We ran DFT-PBEsol on As substituting for Ge in Si7Ge (Cm) (1 in 4) and found that its substitution energy is 0.27 eV.
When an ultrathin sheet of 3R-ZrCl2 (3 layers) is calculated with DFT (LDA) (remark: doubtful), the ionization energy is 4.15 eV.
When B1 NaF(0 0 1) (11.4 Å film) is calculated with DFT-PBE, the ionization energy is 6.80 eV.
When Al3PAs2(1 0 0) (I-4m2) (4.0 Å film) is calculated with DFT-HSE06, the calculated band gap is 2.67 eV.
When MgCu(1 1 0) (P4mm) (4.4 Å film) is calculated with DFT-PBEsol, the work function is 3.73 eV.
When a neutral Te vacancy (V_Te) (next to 3 Bi and 3 Ge) in a sheet of GeBiSbTe4 (28-atom cell) is calculated with PBE0@PBE (remark: doubtful), the electron affinity is 4.44 eV.
When CaPd2P2(1 0 0) (I4/mmm) (8.2 Å film) is calculated with r2SCAN+rVV10 (remark: doubtful), the density of states within about 0.2 eV of the Fermi level is 0.353 states/eV per atom.
We ran PW91 on a sheet of TiSnSe4 (C2/m) (1 layer) and found that its density of states within about 0.2 eV of the Fermi level is 0.214 states/eV per atom.
We ran DFT (LDA) on a neutral Si vacancy (V_Si) in YScSi2O7 (C2) (33-atom cell) and found that its mean outward shift of the defect site's first shell of neighbours is -0.221 Å and its largest shift of a host atom is 1.375 Å.
We ran DFT-PBE on the (001) surface of FeSi-type RuSi (P213) (7.1 Å film) and found that its mean distance to the nearest neighbour is 2.428 Å, its distance between the film's outermost nuclei is 5.490 Å and its shortest distance between two atoms is 2.418 Å.
When CuAl3(11-20) (R-3m) (8.5 Å film) is calculated with DFT-PBE, the work function is 3.99 eV.
When Hf2TaNbB8 (Pmmm) is calculated with DFT-PBE (remark: doubtful: it includes the strain energy of another functional's geometry), the formation energy is -0.88 eV per atom.
We ran PBEsol+D3(BJ) on neutral antisite Sn on the Ge sublattice (Sn_Ge) (next to 1 S and 5 Se) in SnGeSSe3 (Pm) (24-atom cell, from the pure elements) (remark: doubtful: it includes the strain energy of another functional's geometry) and found that its formation energy is -0.70 eV.
We ran MACE-MPA-0 (machine-learned potential) on a neutral interstitial H atom (H_i) in KLiTa2O6 (Pmm2) (30-atom cell, from the pure elements) and found that its formation energy is 0.12 eV.
We ran DFT-PBEsol on neutral antisite Nb on the P sublattice (Nb_P) in NbAsP (C2/m) (36-atom cell, from the pure elements) and found that its formation energy is 2.06 eV.
When Cd10SeSTe8 (Pm) is calculated with HSE06@PBE, the calculated band gap is 0.98 eV.
When Ba4HgCdSn2 (R-3m) is calculated with PET-MAD-S 1.6 (machine-learned potential) (remark: without LO-TO splitting), the highest zone-center phonon is 98 cm⁻¹.
When Ga3AlO6 (R3) is calculated with DFT-HSE06, the calculated band gap is 4.78 eV. Experimentally, Al0.5Ga1.5O3 (alloy, monoclinic beta, C2/m) has a band gap of 5.15 eV (film, XPS energy loss onset).
When GaScO3 (R32) is calculated with DFT-PBE (remark: doubtful), the hole mass (harmonic mean over directions) is 1.433 m_e.
When ScSnSe2I (I-4m2) is calculated with PET-OMat-S (machine-learned potential), the volume is 34.1 Å³ per atom.
When HfTiNbVO8 (Pm) is calculated with DFT-PBEsol, the magnetic moment is 0.17 μB per atom.
We ran DFT-PBE on N replacing C (N_C) in TaC (F-43m) (1 in 16) and found that its density of states within about 0.4 eV of the Fermi level is 0.372 states/eV per atom.
We ran HSE06@PBE on InGaAlAs3(0 1 0) (Cm) (8.2 Å film) and found that its electron affinity is 3.71 eV.
When MnFe6 (C2/m) is calculated with DFT-PBE (remark: doubtful), the volume is 10.9 Å³ per atom.